formula & symmetry & case & functional & remark & result & lab value \\
\hline
N9 Nb8 O7 & No. 1 & - & r2SCAN & - & calculated VBM–CBM gap 0.3 eV & - \\
F1 H1 Hg1 O1 & No. 19 & - & r2SCAN+rVV10 & - & mean atomic volume 12 Å3/atom & volume = 12.59 Å³/atom (diffraction) \\
CuScO3 & Pnma & (210) surface & r2SCAN & - & surface formation energy 1.6 J/m² & - \\
Ge1 Te5 Zn4 & No. 82 & - & HSE06 & - & calculated VBM–CBM gap 1.7 eV & - \\
Sr3Ca2V3O13 & P-1 & - & r2SCAN+U & - & calculated minimum direct band gap 2.54 eV & - \\
LaLuO2 & R-3m & - & r2SCAN & - & mean atomic volume 15 Å3/atom & - \\
Mg1 Nb2 Se4 & No. 60 & - & r2SCAN & - & mean atomic volume 21 Å3/atom & - \\
Be1 Cu2 Si1 Te4 & No. 82 & - & r2SCAN & - & clamped-ion permittivity ε$_∞$ computed with the r2SCAN functional 10.47 & - \\
Al1 Cu2 Li2 & No. 166 & - & r2SCAN & - & K$_0$ 65 GPa & - \\
CuAlS2 & P-4m2 & - & r2SCAN+rVV10 & - & net spin moment 0.0 μB/atom & - \\
Ir1 Ni1 Si4 & No. 123 & - & r2SCAN & - & elastic shear modulus 58 GPa; Young's modulus 157 GPa & - \\
P32 Si7 Sn8 Ti1 Zn16 & No. 81 & - & r2SCANh & - & calculated VBM–CBM gap 1.7 eV & - \\
H1 S2 Sc1 & No. 160 & - & r2SCAN & - & volumetric mass density 2.31 g cm⁻³; energy relative to competing phases 58 meV/atom; E$_{coh}$ 4.44 eV per atom & - \\
Mn2 P1 & No. 62 & - & r2SCAN & - & mean atomic volume 12 Å3/atom & Mn2 P1 (P-62m): volume = 12.26 Å³/atom (diffraction) \\
Mg20 Sb13 & No. 2 & - & r2SCAN+rVV10 & - & elastic shear modulus 16 GPa; Young's modulus 43 GPa & - \\
rock-salt MgS & - & - & r2SCAN+rVV10 & - & mean atomic volume 17 Å3/atom & volume = 17.61 Å³/atom (diffraction) \\
Al4 Mg1 O8 Zn1 & No. 51 & - & r2SCAN & - & elastic shear modulus 108 GPa; Young's modulus 277 GPa & - \\
Nd3SiTe2 & Immm & - & r2SCAN+rVV10 & 4f moments left out & net spin moment 0.0 μB/atom & - \\
As23 Ge1 Mo1 Se23 Te24 & No. 1 & - & r2SCAN+rVV10 & - & largest site-resolved magnetic moment 1.90 μ_B; μ_0M_s 0.00 T; energy advantage of parallel spin alignment over the best alternative arrangement -3 meV per magnetic atom & - \\
(10$\bar{1}$4)-oriented Ge2 Li12 S5 surface & No. 166 & - & r2SCAN & - & surface formation energy 0.5 J/m² & - \\
Sc2HfN3 & P-3m1 & - & r2SCAN & - & volumetric mass density 7.51 g cm⁻³; energy relative to competing phases 45 meV/atom; E$_{coh}$ 6.91 eV per atom; DOS at the Fermi level 0.16 per eV per atom & - \\
inverse perovskite Sc$_3$InN & - & - & r2SCAN & - & formation energy per atom -1.3 eV per atom & - \\
La2 O6 Pd1 Zn1 & No. 14 & - & NEVPT2 & - & position of the ³T_2(³F) band of Ni²⁺ 1.24 eV; Ni²⁺ ³T_1(F) absorption band energy 2.08 eV; E(³T_1(P)) of Ni²⁺ 3.63 eV & - \\
O10 Ta3 Tl3 & No. 141 & - & r2SCAN & - & formation energy per atom -2.4 eV per atom & - \\